Sm₂Pt₂In [P4/mbm]
functional: r²SCAN
mean atomic volume: 22.9 Å³ per atom

CuO [P2₁/c]
functional: r2SCAN+U+rVV10
mean atomic volume: 10.2 Å³ per atom
expt.: CuO (C2/c): volume 9.85 Å³/atom (diffraction)

La₂ScAlO₆ [P2₁/c]
functional: r²SCAN
mean atomic volume: 12.1 Å³ per atom

Hg₄Ti₂Te₃S [P3̄m1]
functional: r²SCAN
mean atomic volume: 26.6 Å³ per atom

KNiVS₄ [P4₂/mnm]
functional: r2SCAN+U+rVV10
mean atomic volume: 24.4 Å³ per atom

WIr₄Bi [I4/mmm]
functional: r²SCAN
mean atomic volume: 18.1 Å³ per atom

paramontroseite VO2 [Pnma]
functional: r²SCAN
mean atomic volume: 10.7 Å³ per atom
expt.: volume 11.21 Å³/atom (diffraction)

K₂MoO₄ [Fd3̄m]
functional: r²SCAN
mean atomic volume: 17.4 Å³ per atom
expt.: K2MoO4 (C2/m): volume 18.21 Å³/atom (diffraction)

InAlS₃ [P6₁]
functional: HSE
mean atomic volume: 25.1 Å³ per atom

PrYSiO4Te [Pbcm]
functional: r²SCAN
mean atomic volume: 15.7 Å³ per atom

Ba₃₅PtO₃₆ [Amm2]
functional: r2SCAN0
mean atomic volume: 20.2 Å³ per atom

Cs2Ni5Al2O6(AsO4)2 [P-1]
functional: r2SCAN+U+rVV10
mean atomic volume: 13.0 Å³ per atom